Computed values

Compound; Space group; System; experimental value; Functional; Remark; Result
TaPtNi2; P4/mmm; -; -; r2SCAN+rVV10; -; "D(E) averaged from about 0.2 eV below to about 0.2 eV above E_F 1.137 states/eV per atom; Fermi velocity averaged over the Fermi surface 2.079 10⁵ m/s"
SrAu3Ni2; P6/mmm; -; -; LDA; -; "D(E) averaged from about 0.2 eV below to about 0.2 eV above E_F 0.631 states/eV per atom; largest on-site spin moment 0.000 μB"
Ta3Pd; Cmmm; at 4 GPa; -; SCAN; -; "D(E) averaged from about 0.2 eV below to about 0.2 eV above E_F 0.886 states/eV per atom; Fermi velocity averaged over the Fermi surface 4.352 10⁵ m/s"
Lu3PBi2; P-3m1; -1.5% biaxial strain in the (0001) plane; -; r²SCAN; -; "D(E) averaged from about 0.2 eV below to about 0.2 eV above E_F 0.203 states/eV per atom; energy difference ΔE with respect to the unstrained lattice 5.144 meV per atom; average in-plane stress (tensile positive) -1.747 GPa"
Mg3Pd4Cd2; P-3m1; -; -; MVS; -; D(E) averaged from about 0.2 eV below to about 0.2 eV above E_F 0.331 states/eV per atom
B19 TiAu martensite; -; external pressure of 10 GPa; TiAu (orthorhombic Pmma) at ambient pressure: ordered moment = 0.15 μB (for Ti, neutron diffraction); GGA-PBEsol; -; "D(E) averaged from about 0.2 eV below to about 0.2 eV above E_F 0.908 states/eV per atom; Fermi velocity averaged over the Fermi surface 3.419 10⁵ m/s; spin polarization P close to the Fermi level 4.44 %; largest on-site spin moment 0.361 μB"
TaAlCo3Cu; R3m; -; -; SOGGA; -; "D(E) averaged from about 0.2 eV below to about 0.2 eV above E_F 1.218 states/eV per atom; spin polarization P close to the Fermi level -42.13 %; largest on-site spin moment 0.532 μB"
ZrV5C4; P3m1; fixed ZrTi5C4 cell; -; SCAN; doubtful: a control may not isolate what it is meant to, or may not be quite as described; D(E) averaged from about 0.2 eV below to about 0.2 eV above E_F 0.680 states/eV per atom
HgSnBi2; P4/mmm; -; -; rVV10; doubtful: it relaxed to a cell whose proportions differ from the given one's by over 8%; "D(E) averaged from about 0.2 eV below to about 0.2 eV above E_F 0.589 states/eV per atom; Fermi velocity averaged over the Fermi surface 7.740 10⁵ m/s"
BaPbBi2; Cmcm; on the lattice of BaSnBi2; -; GGA-PBEsol; doubtful; D(E) averaged from about 0.2 eV below to about 0.2 eV above E_F 0.404 states/eV per atom
La3PbN2; I4/mmm; fixed La3SnN2 cell; -; r²SCAN; -; D(E) averaged from about 0.2 eV below to about 0.2 eV above E_F 0.501 states/eV per atom
CaSc2Pt3; P4/mmm; ε_[001] = -1.5%, uniaxial; -; r²SCAN; -; "D(E) averaged from about 0.2 eV below to about 0.2 eV above E_F 0.527 states/eV per atom; energy difference ΔE with respect to the unstrained lattice 1.164 meV per atom; uniaxial stress (tension positive) -1.655 GPa"
SnS2; P63/mmc; -; -; LDA; -; D(E) averaged from about 0.2 eV below to about 0.2 eV above E_F 0.201 states/eV per atom
Pt4Cu3Al; I4/mmm; -; -; OFR2; -; D(E) averaged from about 0.2 eV below to about 0.2 eV above E_F 0.392 states/eV per atom
LaPdAl; P-6m2; -; -; GGA-PBEsol; -; "D(E) averaged from about 0.2 eV below to about 0.2 eV above E_F 0.879 states/eV per atom; Fermi velocity averaged over the Fermi surface 4.109 10⁵ m/s"
Ag3Ga; Pm-3m; -; -; HSE06; -; "D(E) averaged from about 0.2 eV below to about 0.2 eV above E_F 0.275 states/eV per atom; Fermi velocity averaged over the Fermi surface 13.17 10⁵ m/s"